Simulation summary

Within GGA-PBEsol, CaZnBiSb (I4/mmm) is found to have a frequency of the lowest Γ-point optical mode (negative values denote imaginary frequencies) of 26.20 1/cm. Ag2Nb (No. 71) was studied in GGA-PBEsol, where its speed of sound (shear waves, polycrystal) equals 1.875 km s⁻¹ and its Debye temperature from elastic constants equals 247.2 K. Within GGA-PBEsol, BaCu2Se2 (Pnma) (+2.4% biaxial strain in the (001) plane) is found to have an electron effective mass of 0.12 m_0. Ni4Pd5 (No. 71) (ferromagnetic (100) planes stacked antiferromagnetically) was studied in rMS-RPBEl (remark: doubtful: it includes the strain energy of another functional's geometry), where its energy with respect to the ferromagnetically initialized state equals 30.44 meV per Ni atom. Within r²SCAN, PbPd2Sc2 (No. 127) ((110)-plane biaxial strain: +1.5%) is found to have a cell volume per atom of 20 Å³/atom. Sr2PtZn (P21/m) was studied in PET-OMat-S (machine-learned potential), where its enthalpy of formation equals -0.6 eV/atom. Within GGA-PBEsol, LaAuSe (P4/nmm) is found to have an enthalpy of formation of -1.1 eV/atom. CBr2OS (P21/c) (on the lattice of CCl2OS) was studied in DD-r2SCANH+SOC, where its computed E_g equals 4.2 eV. Within WC, WLuF6 (No. 225) (constrained to the ScWF6 lattice) is found to have a density of states within about 0.2 eV of the Fermi energy of 1.480 states/eV per atom. Within sX-LDA, Sr2SH2 (No. 164) ([1-100], [0001] shear strain component = +6.75%) is found to have a threshold energy for strong absorption (10 per micrometer) of 3.701 eV, a R(589 nm) of 12.27 %, a refractive index at a wavelength of 589 nm of 2.078, an optical constant k at λ = 589 nm of 0.000, a refractive index at a wavelength of 193 nm of 2.211 and an optical constant k at λ = 193 nm of 1.180. Pt5Co2Ge3Si5 (No. 160) was studied in r²SCAN, where its enthalpy of formation equals -0.1 eV/atom. Within r²SCAN, Sc4AsSe3 (Cmmm) (-1.5% uniaxial strain along [010]) is found to have a maximum distance from Se to its first-shell neighbors of 2.818 Å and a mean transverse strain ε_trans of 0.210 %. Within HSE06+D3(BJ), C5H4Br2OS2 (No. 15) is found to have a cell volume per atom of 15 Å³/atom. In the lab, C5H4Br2OS2 (C2/c) shows a volume of 15.00 Å³/atom (100 K, diffraction). PdSi2 (No. 12) was studied in r²SCAN, where its density of states within about 0.2 eV of the Fermi energy equals 0.250 states/eV per atom. Hf7P3 (P63mc) was studied in PET-OMat-S (machine-learned potential), where its frequency of the lowest Γ-point optical mode (negative values denote imaginary frequencies) equals 38.77 1/cm. Co2TiP2 (No. 139) (constrained to the ZrCo2P2 lattice) was studied in optPBE-vdW, where its net magnetic moment μ equals 0.2 μ_B/atom.